DFT results

At the r2SCAN level, ordered In0.75Al0.25N (#6) (biaxial ε∥ = +1.5%, (100) plane) shows a theoretical direct band gap of 0.743 eV.
At the SevenNet-l3i5+D3(BJ) (machine-learned potential) level, S3Se3Sn2Ti (#156) shows a formation enthalpy of -0.69 eV atom⁻¹.
At the PBE level, AuCl6Cs2Mn (#164) (pressure: 2 GPa) shows an atomic volume of 27.0 Å3/atom.
According to LDA, SiSn (R-3m) has a theoretical band gap of 0.31 eV.
At the r2SCAN level, GePbSe4Zn (#82) shows an atomic volume of 29.8 Å3/atom.
According to PBE, GeHfO8SiZr (#82) has an atomic volume of 10.3 Å3/atom.
At the LDA level, Ag2CdGeO4 (#164) shows a theoretical band gap of 0.00 eV.
At the r2SCAN level, NbO8V3 (#8) (spin-restricted) shows a density of states within about 0.4 eV of the Fermi energy of 0.371 states/eV per atom and a total energy referenced to the ferromagnetically initialised calculation of 317.8 meV per V atom.
According to SevenNet-0 (machine-learned potential), AuFeTe2 (Cm) (+4.5% uniaxial strain along [100]) has an atomic volume of 28.8 Å3/atom.
At the PBE level, C4Mo3Ti (#12) (under biaxial strain of +1% in the (001) plane, other dimensions fixed) shows a density of states within about 0.2 eV of the Fermi energy of 0.438 states/eV per atom.
According to r2SCAN, Zn2SeTe (P3m1) (remark: without LO-TO splitting) has a highest optical phonon frequency at Γ of 209 cm-1.
At the LDA level, VWO5 (Pmn21) (-1.2% biaxial strain in the (001) plane) shows a magnetization M of 0.12 μB/atom.
According to PBEsol, Al2CoRh (#123) has a lowest optical phonon frequency at Γ (imaginary shown as negative) of 173.8 cm-1.
At the MACE-MPA-0 (machine-learned potential) level, Al4CuRh (#123) shows a GH of 53.33 GPa, an isotropic Young's modulus in the Voigt–Reuss–Hill (VRH) scheme of 137.8 GPa, a C11 of 205.2 GPa, a C12 of 42.26 GPa, a C13 of 66.95 GPa and a C33 of 241.0 GPa.
At the r2SCAN level, Al2BaO6Zr (#121) shows a theoretical band gap of 3.40 eV.
According to HSE06, a 2D sheet of HfS4Sn has a theoretical band gap of 1.20 eV.
According to PBEsol, chromium(III) phosphide (#194) has a magnetization M of 0.57 μB/atom.
At the PW91 level, IrMn (#123) (remark: doubtful: the run may have ended in a false, metastable or unconverged electronic or spin state) shows an atomic volume of 13.2 Å3/atom. Experiment gives it a volume of 13.53 Å³/atom (diffraction).
According to MACE-MPA-0 (machine-learned potential), Ba3NbO9SrTa (#156) has an atomic volume of 16.2 Å3/atom.
At the PET-MAD-S 1.6 (machine-learned potential) level, AlCl12K4Ta (#166) shows an atomic volume of 27.5 Å3/atom.
At the HSE06 level, a 2D sheet of gallium monosulfide shows an ionization potential of 6.82 eV.
At the PET-OMat-S (machine-learned potential) level, a sheet of WS2 shows a formation enthalpy of -0.66 eV atom⁻¹.
At the r2SCAN level, F3N3Pb2Zr2 (#47) shows a theoretical band gap of 0.00 eV.
According to Stillinger-Weber (force field), CdSe3Te4Zn6 (#160) has an atomic volume of 26.5 Å3/atom.